First-principles data

La$_{2}$YRhO$_{6}$ (space group C2/c, monoclinic); r2SCAN+rVV10; total magnetic moment per atom: 0.00 Bohr magnetons per atom
ordered Rb$_{0.5}$Li$_{0.5}$NO$_{3}$ (space group P-42$_{1}$m, tetragonal); r2SCAN; cell volume per atom: 19.9 Å3/atom
Cu$_{2}$MoO$_{3}$ (space group C2/m, monoclinic); r2SCAN; mass per unit volume: 6.47 g/cm3; signed distance to the hull of all other phases (positive above): 242 meV atom⁻¹; atomisation energy per atom: 4.80 eV/atom; total DOS at the Fermi energy: 0.11 per eV per atom
BaTi$_{2}$Te$_{4}$ (space group C2/m, monoclinic); r2SCAN; bulk modulus B$_{0}$: 28 GPa
Ba$_{2}$Sb$_{2}$Te$_{5}$ (space group C222$_{1}$, orthorhombic); r2SCAN; mass per unit volume: 5.11 g/cm3; signed distance to the hull of all other phases (positive above): 100 meV atom⁻¹; atomisation energy per atom: 3.19 eV/atom
CsAgCuF6 (space group C2/c); HSE06; theoretical minimum vertical gap between the valence and conduction bands: 2.60 eV
BaCrHfO$_{6}$ (space group P-1, triclinic); PET-MAD, harmonic, on a structure that the potential relaxed and DFT didn't; lowest zone-center optical phonon frequency (MLIP, imaginary shown as negative): 17 cm-1; maximum phonon frequency at Γ from a machine-learned interatomic potential (no NAC): 963 cm-1; MLIP-predicted frequency of the softest cell-doubling mode (negative for an unstable mode): 8 cm-1; wavenumber of the largest imaginary mode from a machine-learned force field (written as negative, 0 if absent): 0 cm-1; maximum phonon frequency (machine-learning potential): 980 cm-1; average vibrational frequency calculated with a machine-learned force field: 364 cm-1
Fe$_{5}$Si (space group P-3m1, trigonal); r2SCAN; mass per unit volume: 7.42 g/cm3; signed distance to the hull of all other phases (positive above): 1 meV atom⁻¹; atomisation energy per atom: 4.82 eV/atom; total DOS at the Fermi energy: 0.64 per eV per atom
Ta$_{4}$CoN$_{2}$ (space group Cmcm, orthorhombic); r2SCAN; maximum magnetic moment on an individual atom: 1.04 Bohr magnetons; volume magnetization μ$_{0M}$: 0.00 T; magnitude of the spin polarization at the Fermi level: 0.00 %; min(E$_{non}$-FM) − E$_{FM}$: -12 meV per magnetic atom
BaCa$_{3}$TiAs$_{4}$ (space group P-43n, cubic); r2SCAN; bulk modulus B$_{0}$: 48 GPa
Ti6Se7S2 (space group R-3); r2SCAN; shear modulus: 20 GPa; elastic modulus (E): 50 GPa
NbMnCo (space group Imma, orthorhombic); r2SCAN; cell volume per atom: 13.3 Å3/atom
ZrPdB (space group P-3m1); r2SCAN; ΔH$_{f}$: -0.70 eV/atom
BiGeTe$_{3}$ (space group P-31m, trigonal); r2SCAN+rVV10; frequency of the most intense infrared-active mode: 76 cm-1; IR intensity of the strongest mode: 724 km/mol per formula unit; total IR intensity per unit volume: 6.46 km/mol per Å³; strongest IR peak intensity normalized to the sum of all IR intensities: 66 %; highest Γ-point phonon frequency without LO–TO splitting: 289 cm-1
Ca$_{3}$ScAlSb$_{4}$ (space group Cmc2$_{1}$, orthorhombic); r2SCAN; total magnetic moment per atom: 0.00 Bohr magnetons per atom
germanium disulfide (space group I-42d, tetragonal); r2SCAN; shear modulus: 16 GPa; elastic modulus (E): 40 GPa; vs experimental value: GeS2 (amorphous): shear modulus = 6.06 GPa (glass, listed for glass transition range), Young's modulus = 20 GPa
In4Bi3Sb (space group I-42m); r2SCAN+rVV10; shear modulus: 18 GPa; elastic modulus (E): 47 GPa
LaWO$_{5}$ (space group P-1, triclinic); r2SCAN+rVV10; mass per unit volume: 7.31 g/cm3; signed distance to the hull of all other phases (positive above): 105 meV atom⁻¹; atomisation energy per atom: 6.60 eV/atom
LiNiPd$_{2}$ (space group P4/mmm, tetragonal), (100) face; PBEsol; surface energy: 1.62 J/m²
Gd$_{2}$SnO$_{5}$ (space group Cm, monoclinic); r2SCAN+rVV10; ΔH$_{f}$: -3.10 eV/atom
CaBi$_{2}$SiO$_{6}$ (space group P2$_{1}$/c, monoclinic); r2SCAN; cell volume per atom: 14.5 Å3/atom
FeAu$_{4}$ (space group C2/m, monoclinic); r2SCAN; total magnetic moment per atom: 0.00 Bohr magnetons per atom; vs experimental value: FeAu4 (alloy, Fm-3m): saturation moment per atom = 0.52 μB (saturation magnetisation at 5 K)
Ni3CdZn4 (space group I-42m); r2SCAN+rVV10; cell volume per atom: 13.9 Å3/atom
NdCu2O4 (space group C2/c); r2SCAN; ΔH$_{f}$: -1.85 eV/atom
RuOs$_{2}$O$_{6}$ (space group Pbcn, orthorhombic); PBEsol+DMFT at 600 K; spectral weight on magnetic ions normalised to the total at the poorer edge of the DMFT energy gap, assigned 0 if there is no gap or a broad band sets it: 0.00 %
SnBi (space group P-3m1); r2SCAN+rVV10; mass per unit volume: 7.53 g/cm3; atomisation energy per atom: 2.95 eV/atom; total DOS at the Fermi energy: 0.117 per eV per atom
MgCr$_{3}$S$_{4}$ (space group C2/c, monoclinic), element: Cr; r2SCAN+U+V (U and V by linear response); maximum atomic moment m$_{max}$ within r²SCAN+U+V: 3.54 Bohr magnetons
V$_{2}$NiCu (space group Ama2, orthorhombic); r2SCAN; maximum magnetic moment on an individual atom: 1.07 Bohr magnetons; volume magnetization μ$_{0M}$: 0.32 T; magnitude of the spin polarization at the Fermi level: 30 %; min(E$_{non}$-FM) − E$_{FM}$: 10.1 meV per magnetic atom
MoNiIrSi$_{2}$ (space group Pmc2$_{1}$, orthorhombic); r2SCAN; mass per unit volume: 9.76 g/cm3; signed distance to the hull of all other phases (positive above): 185 meV atom⁻¹; atomisation energy per atom: 5.76 eV/atom; total DOS at the Fermi energy: 0.67 per eV per atom
SrLa$_{2}$Re$_{4}$O$_{12}$ (space group Pm, monoclinic); HSE06; theoretical band gap E$_{g}$: 2.34 eV
Rb$_{3}$Mg$_{4}$Ga$_{4}$NOF$_{24}$ (space group Cm, monoclinic); HSE06; theoretical band gap E$_{g}$: 4.09 eV
lithium metaborate (space group P4$_{1}$2$_{1}$2, tetragonal), (001) face; r2SCAN; surface energy: 0.81 J/m²